## MgZnPbSnTe4 (space group P2/m)
LDA results
remark: doubtful: it includes the strain energy of another functional's geometry
E<sub>f</sub>: -0.3 eV/atom

## monoclinic HfO<sub>2</sub> (space group P2<sub>1</sub>/c)
HSE06+BSE results
refractive index at 589 nm including excitonic effects: 2.224
experiment: HfO2 (monoclinic, P21/c): refractive index 2.01 (film, at 550 nm, spectroscopic ellipsometry)